Simulation summary

DD-RSH-CAM run on Lu2O2S in P-3m1, on the lattice of Sc2O2S finished: calculated band gap = 5.11 eV; vs experimental value: Lu2O2S (P-3m1): optical gap 4.48 eV (at an unstated temperature, by diffuse reflectance, on a powder)
HSE06 run on intermetallic BaZn2GaSn in No. 107 finished: calculated band gap = 0.00 eV
HSE06 run on ScGaAl2N4 in P-42m, +1.5% biaxial strain in the (001) plane, other dimensions held finished: calculated band gap = 4.09 eV
B3LYP run on Cl in No. 166 finished: calculated band gap = 3.86 eV